{"formula": "V₅Ge₃", "sg": "#140", "xc": "PBE+D3", "lattice constant a [Å]": 9.459, "lattice constant c [Å]": 4.769, "experiment": "a = 9.55, c = 4.83 Å (W5Si3 type)"}
{"formula": "tetragonal Fe2B", "sg": "I4/mcm", "xc": "BEEF-vdW", "net magnetic moment [μB per atom]": 1.35, "experiment": "saturation moment per atom = 1.28 μB (Al2Cu type, bulk magnetic measurements)"}
{"formula": "C14 TiCr2", "sg": "P63/mmc", "xc": "RPBE", "formation energy [eV per atom]": -0.08}
{"formula": "magnetite (Fe3O4)", "sg": "Fd-3m", "xc": "PBE0", "formation energy [eV per atom]": -1.74, "experiment": "formation enthalpy = -1117 kJ/mol (cubic, 293 K)"}
{"formula": "mullite-type Mn₂BiO₅", "xc": "BEEF-vdW, Reuss's bound, as under hydrostatic pressure", "bulk modulus [GPa]": 116, "experiment": "bulk modulus = 138 GPa (synchrotron powder XRD in diamond anvil cell)"}
{"formula": "AgGdGe", "sg": "#189", "xc": "RPBE", "spin moment of Gd [μB]": 6.98}
{"formula": "B2 ScRh", "sg": "Pm-3m", "xc": "DFT-LDA", "formation energy [eV per atom]": -1.03, "experiment": "formation enthalpy = -189 kJ/mol, or -0.979 eV/atom"}
{"formula": "BiCu₃O₈Se₂Cl", "sg": "#59", "xc": "r2SCAN+D3", "volume [Å³ per atom]": 14.6, "experiment": "volume = 14.73 Å³/atom (diffraction)"}
{"formula": "cubic BaF₂", "xc": "HSE06+D3", "static dielectric constant": 7.7, "experiment": "static permittivity = 7.32 (292 K, 500 Hz to 100 GHz)"}
{"formula": "demicheleite-(Cl) (BiSCl)", "sg": "Pnma", "xc": "r²SCAN", "volume [Å³ per atom]": 27.1, "experiment": "volume = 25.33 Å³/atom (diffraction)"}
{"formula": "Co2VGa", "sg": "Fm-3m", "xc": "HSEsol", "net magnetic moment [μB per atom]": 0.50, "experiment": "saturation moment per atom = 0.487 μB (L2_1)"}
{"formula": "NaLuS2", "sg": "R-3m", "xc": "OFR2", "volume [Å³ per atom]": 21.0, "experiment": "volume = 21.69 Å³/atom (300 K, diffraction)"}
{"formula": "Tl2CdSnSe4", "sg": "I-42m", "xc": "r2SCAN0", "volume [Å³ per atom]": 28.7}
{"formula": "LiLuF4", "sg": "I41/a", "xc": "rev-vdW-DF2", "isotropic shear modulus [GPa]": 34.5, "isotropic Young's modulus [GPa]": 91.5, "isotropic Poisson's ratio": 0.325, "elastic constant C11 [GPa]": 130, "elastic constant C12 [GPa]": 54.5, "elastic constant C13 [GPa]": 63.6}
{"formula": "rocksalt EuTe", "xc": "BLYP", "elastic constant C33 [GPa]": 71.1, "elastic constant C44 [GPa]": 16.1, "elastic constant C66 [GPa]": 16.1, "experiment": "C44 = 16.3 GPa (77.6 K)"}
{"formula": "KV₂O₁₃I₃", "sg": "#46", "xc": "r2SCAN+D3", "formation energy [eV per atom]": -1.28}
{"formula": "Re₂P", "sg": "#62", "xc": "rev-vdW-DF2", "volume [Å³ per atom]": 13.8, "experiment": "volume = 13.62 Å³/atom (diffraction)"}
{"formula": "Cd₄As₂Br₃", "sg": "#205", "xc": "vdW-DF3-opt2", "volume [Å³ per atom]": 28.4, "experiment": "volume = 27.95 Å³/atom (150 K, diffraction)"}
{"formula": "K₂Si₂O₅", "sg": "#9", "xc": "r2SCAN+D4", "lattice constant a [Å]": 16.293, "lattice constant b [Å]": 11.234, "lattice constant c [Å]": 9.905, "cell angle β [degrees]": 115.96}
{"formula": "CuBiOSe", "sg": "#129", "xc": "GGA-PBE", "volume [Å³ per atom]": 17.8}
{"formula": "C15 Co₂Sc", "xc": "RPBE", "formation energy [eV per atom]": -0.33, "experiment": "formation enthalpy = -97.49 kJ/mol (powder, direct synthesis calorimetry)"}
{"formula": "Mo₂BC", "sg": "#63", "xc": "optB88-vdW", "isotropic shear modulus [GPa]": 178, "isotropic Young's modulus [GPa]": 449, "isotropic Poisson's ratio": 0.261, "elastic constant C11 [GPa]": 516, "elastic constant C12 [GPa]": 206, "elastic constant C13 [GPa]": 212, "experiment": "Young's modulus = 460 GPa (orthorhombic)"}
{"formula": "hexagonal GaInO₃", "xc": "MS2", "volume [Å³ per atom]": 11.6, "experiment": "volume = 11.42 Å³/atom (diffraction)"}
{"formula": "rocksalt MgO", "xc": "r2SCAN+D3", "static dielectric constant": 9.3, "experiment": "static permittivity = 9.65 (298 K, dielectric measurement)"}
{"formula": "xenotime YPO₄", "xc": "r²SCAN", "volume [Å³ per atom]": 12.0, "experiment": "volume = 11.90 Å³/atom (diffraction)"}
{"formula": "L12 Pt₃Cr", "sg": "#221", "xc": "optB88-vdW", "formation energy [eV per atom]": -0.25}
{"formula": "zincblende CdS", "xc": "vdW-DF3-opt2", "isotropic shear modulus [GPa]": 16.0, "isotropic Young's modulus [GPa]": 44.1, "isotropic Poisson's ratio": 0.374, "elastic constant C11 [GPa]": 70.1, "elastic constant C12 [GPa]": 52.7, "elastic constant C13 [GPa]": 52.7, "experiment": "CdS (P63mc): Young's modulus = 45 GPa; CdS (hexagonal, P63mc): shear modulus = 15 GPa (polycrystal, 293 K), Poisson's ratio = 0.38 (polycrystal, 293 K)"}
{"formula": "LiGdF4", "sg": "I41/a", "xc": "rVV10", "formation energy [eV per atom]": -3.88}
{"formula": "Sn₂BaS₅", "sg": "#56", "xc": "GGA-PBE", "lattice constant a [Å]": 6.746, "lattice constant b [Å]": 10.850, "lattice constant c [Å]": 11.658, "experiment": "a = 6.674, b = 10.607, c = 11.394 Å (293 K, diffraction, on the paper's own axes)"}
{"formula": "Ti₄AlN₃", "sg": "#194", "xc": "r2SCAN0", "bulk modulus [GPa]": 233, "experiment": "bulk modulus = 216 GPa (powder, synchrotron X-ray diffraction in a diamond anvil cell to 55 GPa)"}
{"formula": "scheelite-type CaMoO4", "sg": "I41/a", "xc": "HSE", "remark": "without LO-TO splitting", "highest zone-center phonon frequency [cm⁻¹]": 927, "experiment": "highest zone-centre phonon = 877 cm⁻¹ (Raman spectroscopy)"}
{"formula": "Cu₂Y", "sg": "#74", "xc": "SCAN", "volume [Å³ per atom]": 17.4, "experiment": "volume = 18.07 Å³/atom (diffraction)"}